Calculated properties

compound	space group	system	functional	remark	result	measured
Na2TeO3 (sodium tellurite)	P321, no. 150	-	DFT (r2SCAN)	-	cell volume per atom 15.4 Å^3/atom	Na2TeO3 (P21/c): volume 14.67 Å³/atom (diffraction)
ScCuSi	P-62m	-	SevenNet-l3i5 (machine-learned potential)	-	E_form -0.68 eV/atom	-
InCd2AgSe4	I-42m, no. 121	-	PET-MAD-S 1.6 (machine-learned potential)	without LO-TO splitting	highest-frequency Γ mode without LO–TO splitting 198 cm^-1	-
Li9NSe3	Pm-3m, no. 221	cell parameters taken from Li9NS3	DSH	-	calculated minimum vertical band gap 3.856 eV	-